Simulation summary

compound  symmetry  case  functional  remark  result  measured
Sn3S4Se2  P-3m1  P-3m1 order with 33% unlike pairs  PBE+D3(BJ)  -  calculated smallest direct gap 1.146 eV  -
AuCuCd4Sn4  C2  -  PBEsol  -  formation energy from the elements -0.01 eV per atom  -
BaSrTi2O6  Amm2  -  PBEsol  -  distance from oxygen to the furthest atom in its first coordination sphere 2.078 Å  -
Ti2SiN4  Cc  -  PBE  doubtful: it relaxed to a cell whose proportions differ from the given one's by over 8%  average volume per atom 11.8 Å^3/atom  -
RhCu  Cmmm  -  PET-OMat-S (machine-learned potential)  -  formation energy from the elements 0.15 eV per atom  -
In3BP4  P-43m  at 2 GPa  GFN1-xTB (tight binding)  -  average volume per atom 21.8 Å^3/atom  -
MgZnO2  P3m1  -  HSE06@PBE  -  calculated smallest direct gap 3.734 eV  MgZnO2 (alloy, P63mc): band gap = 4.5 eV (film)
SrSnTi2O6  P4mm  -  PBEsol  -  minimum optical phonon frequency ω_min at the Γ point (imaginary modes negative) -100.9 1/cm; mean clamped-ion dielectric constant 6.831; directionally averaged long-wavelength refractive index 2.614; birefringence Δn (n_e − n_o) -0.188  -